Computed values

| formula | symmetry | case | method | remark | result | lab value |
|---|---|---|---|---|---|---|
| ThSF₂ | Pmmn, No. 59 | - | HSE06 hybrid DFT | - | lattice constant a 4.102 Å; lattice constant b 5.245 Å; lattice constant c 6.005 Å; density 7.764 g/cm³; mean distance to the nearest neighbour 2.550 Å | - |
| Au2Ag3In | P-6m2 | - | r2SCAN+SOC | - | density of states within about 0.2 eV of the Fermi level 0.232 states/eV per atom | - |
| WMo3S8 | P-6m2 | - | HISS | - | calculated smallest direct gap 1.931 eV | - |
| Li3TaS4 | P-43m | - | DFT (PBEsol) | - | elastic constant C44 3.44 GPa; Poisson's ratio (Hill average) 0.261; longitudinal speed of sound in a polycrystal 2.842 km/s; transverse speed of sound in a polycrystal 1.617 km/s; elastic Debye temperature 177.8 K | - |
| FeGa₂Al₆ | P6̄2m, No. 189 | - | PET-OMat-S (machine-learned potential) | - | bulk modulus 82 GPa | - |
| BeCd4Se3Te2 | Imm2 | on the lattice of BeZn4Se3Te2 | DD-r2SCANH | - | calculated band gap 2.29 eV | - |
| Nb5Fe | Cmmm | - | HSE06 hybrid DFT | without LO-TO splitting | highest zone-center phonon frequency 249 cm⁻¹ | - |
| V₄ZnAlC₂ | P6̄m2, No. 187 | - | optB86b-vdW | - | volume 11.9 Å³ per atom | - |
| body-centered cubic potassium | - | (001) plane strained biaxially by -1% | AM05 | - | volume 73.6 Å³ per atom | unstrained K (Im-3m): volume 71.77 Å³/atom (66 K, diffraction) |
| AuCrSe₂ | R3m, No. 160 | - | PET-OMat-S (machine-learned potential) | - | formation energy -0.25 eV per atom | - |
| spinel zinc orthostannate | - | - | WC | - | calculated band gap 0.50 eV | - |
| CdZnTe2 | P3m1 | - | r2SCAN meta-GGA | - | formation energy -0.54 eV per atom | - |
| ordered Sn₀.₅Si₀.₅O₂ | P6₃, No. 173 | - | rigid-ion Morse (force field) | doubtful | elastic Debye temperature 359.5 K | - |
| BaMg₂Zn | R3m, No. 160 | - | MACE-MPA-0 (machine-learned potential) | - | shear modulus (Hill average) 13.22 GPa; Young's modulus (Hill average) 33.44 GPa; elastic constant C11 44.59 GPa; elastic constant C12 16.07 GPa; elastic constant C13 15.87 GPa; elastic constant C33 31.16 GPa | - |
| Ti₄PdAu | Cmmm, No. 65 | - | PET-OMat-S (machine-learned potential) | - | volume 16.7 Å³ per atom | - |
| CuCN (copper(I) cyanide) | P6mm, No. 183 | - | HSE06+D3 | - | lowest optical phonon at the zone centre (negative if imaginary) 199.0 cm⁻¹ | - |
| Sc2GeSb2Te7 | P-3m1 | +1% biaxial strain in the (0001) plane | SCAN+rVV10 | - | energy relative to the unstrained cell 1.377 meV/atom; mean in-plane stress, positive in tension 0.778 GPa | - |
| CsAcF4 | P4/mmm | - | r2SCAN meta-GGA | - | formation energy -4.00 eV per atom | - |
| RbScIn₂Cl₆ | R3, No. 146 | - | HSE06 hybrid DFT | doubtful | hole mass (harmonic mean over directions) 7.076 m_e | - |
| Li2AcAlTe2SeS | Cm | - | DFT (PBEsol) | - | hole mass (harmonic mean over directions) 0.581 m_e; shear modulus (Hill average) 21.39 GPa; Young's modulus (Hill average) 54.70 GPa; highest zone-centre vibration of the computed cell 424.6 cm⁻¹; energy of mixing from Li2AcAlSe3S and Li2AcAlTe3S in the Cm structure -0.486 meV/atom; Poisson's ratio (Hill average) 0.279 | - |
| ScAgO2 | P63/mmc | at 12 GPa | DFT (PBEsol) | - | lowest optical phonon at the zone centre (negative if imaginary) -26.89 cm⁻¹ | - |
| Ga₃AlSeS₅ | Cm, No. 8 | - | BEEF-vdW | - | calculated band gap 1.07 eV | - |
| TlSe-type In₀.₅Ga₀.₅Te | I4/mcm, No. 140 | at 4 gigapascals | HSE06 hybrid DFT | - | volume 27.3 Å³ per atom | - |
| MgTe | F-43m | +0.8% uniaxial strain along [001] | HSE06 hybrid DFT | - | calculated band gap 3.23 eV | unstrained MgTe (F-43m): band gap 3.5 eV (quoted in the Experimental column of Table 1) |